PET-OMAD-S (machine-learned potential) run on Mg₅ZnTe₆ (No. 157) finished: bulk elastic modulus = 36 GPa
r²SCAN run on HfGeSiO₆ (No. 3) finished: electron effective mass = 0.61 m_e
r²SCAN run on SnPtTe4 (P2/m) finished: DOS within ~0.2 eV of E_F = 0.330 states/eV per atom
MACE-MPA-0 (machine-learned potential) run on CsCl-type TiRu (remark: without LO-TO splitting) finished: highest-frequency Γ mode without LO–TO splitting = 209 cm^-1
PBEsol run on ordered Al₀.₇₅In₀.₂₅ (No. 139) finished: a = 4.231 angstrom, unit-cell edge length c = 8.328 angstrom, crystal density = 4.361 g/cm^3, nearest-neighbor distance averaged over all atoms = 2.968 angstrom, minimum first-shell distance around Al = 2.968 angstrom, d_max from Al to its first coordination shell = 2.992 angstrom
PBE+D3(BJ) run on TiIrBr₆ (No. 5) finished: a = 6.382 angstrom, lattice parameter b = 10.74 angstrom, unit-cell edge length c = 6.506 angstrom, crystal density = 5.654 g/cm^3, nearest-neighbor distance averaged over all atoms = 2.514 angstrom
HSE06@PBE run on ordered GeS₀.₂₅Se₀.₇₅ (No. 6), +0.5% biaxial strain parallel to (001) finished: calculated VBM–CBM gap = 1.43 eV [observed: GeS0.25Se0.75 (alloy, Pnma): band gap 1.27 eV (nanostructure, diffuse reflectance)]
PBEsol run on TiNi (No. 129), at 7.5 gigapascals finished: crystal density = 7.051 g/cm^3, nearest-neighbor distance averaged over all atoms = 2.445 angstrom, minimum pair distance r_min around Ni sites = 2.445 angstrom [observed: TiNi (high-temperature phase, Pm-3m) at ambient pressure: density 6.45 g/cm³ (Nitinol, near-equiatomic)]
optB88-vdW run on PbSnSSe (No. 160) finished: ΔH_f = -0.61 eV atom⁻¹
PBEsol run on ordered Mg₀.₅Zn₀.₅Te (No. 156), biaxially strained by +1.6% in the (0001) plane, cell otherwise fixed finished: calculated lowest direct bandgap = 1.152 eV
r²SCAN run on In₂Cd₃SnO₈ (No. 8) finished: electron effective mass = 0.16 m_e
PBEsol run on Li₂CuTeS₃I (No. 8), -1% biaxial strain parallel to (010) finished: harmonic mean of the directional hole effective masses = 0.803 m_e
LDA run on NiCu₃ (No. 166) finished: V/N = 10.6 Å3/atom
r²SCAN run on ordered Ta₀.₇₅Nb₀.₂₅C (No. 12), +1% strain applied along the [001] axis finished: V/N = 11.2 Å3/atom
r²SCAN run on PdNi₃Si₄ (No. 6), -0.75% biaxial strain parallel to (001) finished: DOS within ~0.2 eV of E_F = 0.249 states/eV per atom
rev-vdW-DF2 run on SnSe (No. 194) finished: crystal density = 5.929 g/cm^3, nearest-neighbor distance averaged over all atoms = 3.034 angstrom, a = 4.123 angstrom, unit-cell edge length c = 7.522 angstrom, minimum pair distance r_min around Sn sites = 3.034 angstrom [observed: SnSe (Pnma): density 6.18 g/cm³ (theoretical (fully dense) density)]
MACE-MPA-0 (machine-learned potential) run on K₂MgGeO₄ (No. 216) finished: lowest Γ-point phonon frequency excluding acoustic modes (imaginary reported as negative) = -168.4 cm^-1
SevenNet-l3i5 (machine-learned potential) run on TaVSe₂ (No. 166) (remark: doubtful: it relaxed to a cell whose proportions differ from the given one's by over 8%; without LO-TO splitting) finished: highest-frequency Γ mode without LO–TO splitting = 227 cm^-1
r²SCAN run on LiCa3MgB3N6 (R-3m), +3.6% biaxial strain in the (0001) plane, other dimensions held finished: nearest-neighbor distance averaged over all atoms = 1.744 angstrom, minimum first-shell distance around N = 1.338 angstrom, d_max from N to its first coordination shell = 1.338 angstrom
LDA run on KSbS₂ (No. 166) (remark: without LO-TO splitting) finished: highest-frequency Γ mode without LO–TO splitting = 260 cm^-1
PBE run on Sr2Tl2NP (Pmmm) finished: calculated VBM–CBM gap = 0.00 eV
PBEsol run on HfTa₃Si₄ (No. 6) finished: DOS within ~0.2 eV of E_F = 0.497 states/eV per atom
WC run on cubic Laves phase YAl₂ finished: DOS within ~0.2 eV of E_F = 0.618 states/eV per atom
PBE run on Ag₂NiSn (No. 129), +3% biaxial strain parallel to (110) finished: V/N = 17.6 Å3/atom